Calculated properties

SrGe(PO4)2 in C2/m
functional: r2SCAN meta-GGA
calculated band gap: 5.2 eV

SrCu2Si2 in I4/mmm
functional: r2SCAN meta-GGA
calculated band gap: 0.0 eV

BaPbO3 in Imma
functional: B3LYP
calculated band gap: 0.8 eV

Cs3NaS2 in Ibam
functional: HSE06 hybrid DFT
calculated band gap: 3.1 eV

B4 zinc oxide
functional: B3LYP
calculated band gap: 2.8 eV
expt.: band gap = 3.2 eV (wurtzite)

CaAg2SiSe4 in I222
functional: HSE06 hybrid DFT
calculated band gap: 0.8 eV

BaY2PdO5 in P4/mbm
functional: HSE06 hybrid DFT
calculated band gap: 3.9 eV

Mn6Co6Ga3Ge in R3m
functional: r2SCAN meta-GGA
calculated band gap: 0.0 eV

Y3GaO6 in R-3
functional: r2SCAN meta-GGA
calculated band gap: 4.8 eV
expt.: Y3GaO6 (Cmc21): band gap = 5.49 eV (powder, UV-visible absorption)

barium hydride chloride in P4/nmm
functional: HSE06 hybrid DFT
calculated band gap: 4.5 eV

La2Mn2O3Se2 in I4/mmm
functional: HSE06 hybrid DFT
calculated band gap: 2.5 eV
expt.: optical gap = 1.56 eV (single crystal, dark exciton)

CuMnVO4 in Cmcm
functional: HSE06 hybrid DFT
calculated band gap: 2.7 eV

Ti3MnB4 in Pmmm
functional: r2SCAN meta-GGA
calculated band gap: 0.0 eV

pyrite-type CdSe2 in Pa-3
functional: HSE06 hybrid DFT
calculated band gap: 1.5 eV

Cu2CdGeSeS3 in Cm
functional: r2SCAN meta-GGA
calculated band gap: 0.6 eV

K2Pd2Sn in Immm
functional: r2SCAN+rVV10
calculated band gap: 0.0 eV

Hg4SeS3 in Pmn21
functional: r2SCAN meta-GGA
calculated band gap: 0.0 eV

Na2BeSiO4 in P21/c
functional: r2SCAN meta-GGA
calculated band gap: 5.5 eV

Ti8C3N4 in C2/m
functional: r2SCAN meta-GGA
calculated band gap: 0.0 eV

spinel CuIn5S8
functional: DD-r2SCANH with spin-orbit coupling
calculated band gap: 1.2 eV
expt.: CuIn5S8 (alloy, Fd-3m): band gap = 1.35 eV (0 K, intrinsic resistivity and Hall effect)

Ca3Ti2O7 in Cmc21
functional: HSEsol
calculated band gap: 4.1 eV
expt.: band gap = 3.94 eV (single crystal, 300 K, optical absorption)

In2GeSe in I-42d
functional: HSEsol
calculated band gap: 0.5 eV

SrZnCl4 in I41/a
functional: HSE06 hybrid DFT
calculated band gap: 6.0 eV

CdIn2SnP4 in I-42m
functional: HSE06 hybrid DFT
calculated band gap: 1.3 eV